First-principles data

1. CdHgZnS3 (P3m1), +2.25% shear strain between [1-100] and [11-20]: CHGNet 0.3.0 (machine-learned potential) energy relative to the unstrained cell 0.304 meV/atom, shear stress 0.174 GPa
2. MnPdNi6 (P4/mmm): PET-OMat-S (machine-learned potential) elastic constant C44 114.9 GPa
3. LuEuAu2In (P42/mnm): PBE+U volume 24.6 Å³ per atom
4. Mn2AlSb (P2_1), +0.8% biaxial strain in the (100) plane: PET-OMat-S (machine-learned potential) energy relative to the unstrained cell 1.212 meV/atom, mean in-plane stress, positive in tension 1.525 GPa
5. KPb2 (Fd-3m): r2SCAN meta-GGA (remark: doubtful) volume 35.7 Å³ per atom; vs experiment: KPb2 (P63/mmc): volume = 34.44 Å³/atom (diffraction)
6. Mg3Ni2Ga (Fd-3m): DFT (PBE) formation energy -0.31 eV per atom
7. ordered ZnS0.5Te0.5 (P-4m2), -3% biaxial strain in the (001) plane: GW (G0W0 from PBE) calculated band gap 1.49 eV; vs experiment: unstrained ZnS0.5Te0.5 (alloy): band gap = 2.36 eV
8. CdPbS2 (P4/mmm): DFT (PBE) lattice constant a 4.085 Å, lattice constant c 5.765 Å, density 6.622 g/cm³, mean distance to the nearest neighbour 2.883 Å, shortest distance from S to its first shell of neighbours 2.883 Å, longest distance from S to its first shell of neighbours 2.889 Å
9. InAl2P2Sb (P3m1): DFT (PBE) hole mass (harmonic mean over directions) 0.211 m_e, shear modulus (Hill average) 33.56 GPa, Young's modulus (Hill average) 85.03 GPa, elastic constant C11 111.0 GPa, elastic constant C12 37.61 GPa
10. Ca2TiMnO6 (P4/mmm): PET-OMat-S (machine-learned potential) (remark: not the ground state) bulk modulus 156 GPa
11. HfSn3S2Se6 (P3m1): HSE06@PBE calculated band gap 1.20 eV
12. ReSSe (R3m), on the lattice of HfSSe: rev-vdW-DF2 density of states within about 0.2 eV of the Fermi level 0.553 states/eV per atom, mean Fermi velocity 3.417 10⁵ m/s, shear modulus (Hill average) 10.05 GPa, Young's modulus (Hill average) 25.74 GPa, elastic constant C11 102.0 GPa, elastic constant C12 75.77 GPa